Compound	Space group	System	Method	Result	experimental value
monoclinic Y₂O₃	C2/m	at 10 GPa	HSE	calculated smallest direct gap 5.971 eV; median energy of the optical transitions 11.04 eV	Y2O3 (Ia-3) at ambient pressure: band gap = 5.6 eV (approximate)
Hf₂ZrTiO₈ (hafnium zirconium titanium oxide)	P-42m	-	r²SCAN	volume 10.7 Å³/atom	-
GdCoGe3	Cmmm	-	PET-OMat-S (machine-learned potential)	lowest optical phonon at the zone centre (negative if imaginary) 27.79 cm⁻¹	-
Hf5Si3	P63/mcm	-	GGA-PBEsol	density of states within about 0.4 eV of the Fermi level 0.485 states/eV per atom	-
intermetallic RhCo₃Ag₃Cu	P-4m2	-	BEEF-vdW	net moment 0.74 μB/atom	-
VMo₂S₄ (vanadium molybdenum sulfide)	C2/m	-	GGA-PBEsol	shortest distance from S to its first shell of neighbours 2.365 Å; longest distance from S to its first shell of neighbours 2.544 Å	-
ordered ZnS₀.₆Se₀.₄	R3m	-2.25% uniaxial strain along [0001]	r²SCAN	mean electron mass 0.17 m_e	-
Zr6RuSi2	P-62m	-	r²SCAN	density of states within about 0.2 eV of the Fermi level 1.056 states/eV per atom; shear modulus (Hill average) 45.30 GPa; Young's modulus (Hill average) 121.5 GPa; elastic constant C11 197.3 GPa; elastic constant C12 73.27 GPa; elastic constant C13 117.2 GPa	-
intermetallic TiNb₂Mo₃	Cmmm	-	GGA-PBEsol	density of states within about 0.2 eV of the Fermi level 1.014 states/eV per atom	-
intermetallic RhNi₃Al₄	P4/mmm	-	N12-SX	density of states within about 0.2 eV of the Fermi level 0.309 states/eV per atom	-
intermetallic PdCu	R-3m	-	GGA-PBEsol	calculated band gap 0.00 eV	PdCu (Pm-3m): band gap = 0 eV (metallic, no gap)
NiFe₃O₆ (nickel iron oxide)	Cmmm	-4.5% uniaxial strain along [001], other dimensions held	r²SCAN	net moment 0.51 μB/atom	-